At the the study of adsorption in HSE06 (starting from r²SCAN's structures) level, the (010) surface of M-fergusonite SmNbO4 shows a HSE06 adsorption energy of OH of 2.24 eV.
According to r²SCAN+rVV10, Bi3AsTe2 (C2/c) has a mean atomic volume of 30.8 Å³ per atom.
According to DFT (r2SCAN), NaCl-type ZrS (spin polarization neglected) has a mean atomic volume of 17.8 Å³ per atom. As measured, ZrS (P4/nmm) has a volume of 19.88 Å³/atom (diffraction).
According to DFT (r2SCAN), full-Heusler Ru2CrGe has an elastic shear modulus of 149 GPa and a Young's modulus (Y) of 372 GPa.